compound  space group  method  result  experiment
Li2ScUS4  P2/m  r2SCAN  magnetisation 0.22 T; spin polarisation at Fermi level 82 %  -
Co2Rh3Pt4  C2/m  r2SCAN  magnetisation 0.78 T; spin polarisation at Fermi level -13 %  -
Ba2La3NpN6  C2/m  r2SCAN  magnetisation 0.081 T; spin polarisation at Fermi level 60 %  -
La3Co13B2  P6/mmm  r2SCAN  magnetisation 0.79 T; spin polarisation at Fermi level -62 %  -
Fr2LiMn3F12  R-3  r2SCAN+U  magnetisation 0.50 T  -
CoRe2O8  P-3m1  r2SCAN+U+rVV10  magnetisation 0.21 T  saturation moment per atom = 0.1818 μB (powder, 2 K, VSM M-H curve to 9 T)
TiNi4Ir  F-43m  r2SCAN  magnetisation 0.26 T; spin polarisation at Fermi level -33 %  -
EuSnF7  P21/c  r2SCAN  magnetisation 0.51 T  -